Lattice constant c, by material and method

### K2Sn2O3 (R-3m)
| source | value | notes |
|---|---|---|
| LDA | 13.74 Å | calculated |
| experiment | 14.327 Å | diffraction |

### TbCoC (P42/mmc)
| source | value | notes |
|---|---|---|
| GGA-PBEsol | 6.768 Å | calculated |
| experiment | 6.931 Å | X-ray diffraction |

### Ba3SmInS6 (R-3c)
| source | value | notes |
|---|---|---|
| GGA-PBEsol | 13.89 Å | calculated |
| experiment | 13.853 Å | K4CdCl6 type |

### D023 TiAl3 (I4/mmm)
| source | value | notes |
|---|---|---|
| GGA-PBEsol | 16.52 Å | calculated |
| r²SCAN | 16.54 Å | calculated |
| GGA-PBE | 16.67 Å | calculated |
| experiment | 8.591 Å | TiAl3 type, face-centred tetragonal cell |
| experiment | 8.577 Å | tetragonal |

### LuNi2Al3 (P6/mmm)
| source | value | notes |
|---|---|---|
| GGA-PBE | 4.052 Å | calculated |
| experiment | 4.032 Å | HoNi2.6Ga2.4 type |

### Bi2Se3 (R-3m)
| source | value | notes |
|---|---|---|
| r²SCAN | 27.87 Å | calculated |
| experiment | 28.59 Å | - |
| experiment | 28.64 Å | - |
| experiment | 28.6 Å | Sb2Te3 type |
| experiment | 28.63 Å | powder, 298 K, X-ray diffraction |

### anti-Ruddlesden-Popper Ba4Sb2O
| source | value | notes |
|---|---|---|
| GGA-PBE | 18.42 Å | calculated |
| r²SCAN | 18.36 Å | calculated |
| GGA-PBEsol | 18.1 Å | calculated |
| experiment | 17.946 Å | diffraction |

### YRh5 (P6/mmm)
| source | value | notes |
|---|---|---|
| GGA-PBEsol | 4.267 Å | calculated |
| experiment | 4.294 Å | diffraction |